compound, space group, method, remark, formation enthalpy [eV atom⁻¹], experiment
ordered Sn0.5Ge0.2Si0.3, "Imm2, no. 44", MACE-MPA-0 (machine-learned potential), -, 0.10, -
C16 Zr2Ni, I4/mcm, optB86b-vdW, doubtful: it includes the strain energy of another functional's geometry, -0.35, formation enthalpy = -93.5 kJ/mol (by direct synthesis calorimetry)
ordered La2P0.5Sb0.5Bi, "P2/m, no. 10", r2SCAN+D3(BJ), -, -1.45, -
titanium tritelluride, "P4/mmm, no. 123", LDA, -, 0.00, -
Y2InSe, "R-3m, no. 166", r²SCAN, -, -1.31, -
NbPd2, "I4/mmm, no. 139", HSE06, doubtful: it includes the strain energy of another functional's geometry, -0.52, -
Ti3Ir2NiSi3, "P-62m, no. 189", r²SCAN, -, -0.80, -
BaSr2In4O9, "R32, no. 155", PBEsol, -, -2.06, -